Computed values

compound  symmetry  case  method  remark  calculated energy gap [eV]  measured
monoclinic MoNiSi4 (molybdenum nickel silicide)  C2/m  -  DFT-PBEsol  -  0.00  -
monoclinic lead metagermanate  C2/m  (001) surface, slab thickness = 6.7 Å  DFT-PBEsol  -  1.90  PbGeO3 (phase not stated): optical gap 3.94 eV (powder, nanostructure, flower-like microstructures of nanorods 100-300 nm wide, optical absorption edge)
ordered Sb2Se1.5S1.5  -  nanosheet  PBE+D3  -  1.03  -
A15 Mo3Al  Pm-3n  -  DFT-PBEsol  -  0.00  band gap 0 eV (a metal, no gap)
tetragonal SrZnPF  P4/nmm  (100) surface, slab thickness = 6.1 Å  PBE0@PBE  -  2.21  -
monoclinic Sn2GeSi3N8  Pm  -  DFT-PBE  -  1.83  -
orthorhombic ordered Cd0.5Zn0.5O  Pmn21  (010) surface, slab thickness = 12.2 Å  DFT-r2SCAN  -  0.00  -
tetragonal zirconia  -  -  HSE06@PBE  -  6.07  band gap 5.8 eV (tetragonal)
monoclinic TiGeSi  P21/c  (010) surface, slab thickness = 9.8 Å  DFT-PBE  -  0.00  -
monoclinic lithium hafnate  C2/m  (100) surface, slab thickness = 18.7 Å  HSE06@PBE  -  6.00  -
monoclinic InGaAlAs3 (indium gallium aluminum arsenide)  Cm  (010) surface, slab thickness = 4.1 Å  HSE06@PBE  -  2.30  -
tetragonal LiAgF2 (lithium silver fluoride)  I-42d  (110) surface, slab thickness = 9.2 Å  DFT-PBEsol  -  1.78  -
KAlMo2O8  P-3m1  (10-10) surface, 4.9 Å film  DFT-r2SCAN  -  0.60  -
TlGaSeTe  P3m1  sheet, 1 layer  DFT-HSE06  -  1.94  -
W2S3Se  Cm  -  HSE06@PBE  -  1.35  -
hexagonal lead bromide  P63mc  nanosheet, 2-layer-thick film  HSE06@PBE  -  3.54  bulk PbBr2 (Pnma): band gap 4.23 eV (from exciton spectrum)
Hf3TiSi2Ge2  Fmmm  -  DFT (LDA)  -  0.00  -
SiSnO4  Cmmm  -  DFT-r2SCAN  -  2.48  -
orthorhombic MnFe3B2 (manganese iron boride)  Fmm2  (110) surface, slab thickness = 3.5 Å  DFT (LDA)  -  0.00  -
BeZn2SSe2  P3m1  (11-20) surface, 5.7 Å film  DFT-HSE06  -  3.07  -
indium nitride  -  (10-10) thin film, ~12 Å thick, outermost In replaced by Ga  HSE06@PBE  -  0.89  -
orthorhombic boron nitride  Fmm2  nanosheet, 5-layer-thick film  rev-vdW-DF2  doubtful  3.59  BN (hexagonal, P63/mmc): band gap 5.9 eV (monolayer, 298 K, approximate value)
tetragonal intermetallic Ti2Ag  I4/mmm  -  WC  -  0.00  -
PbSbS2Br  C2/m  (100) surface, 20.5 Å film  PBE0@PBE  -  2.11  -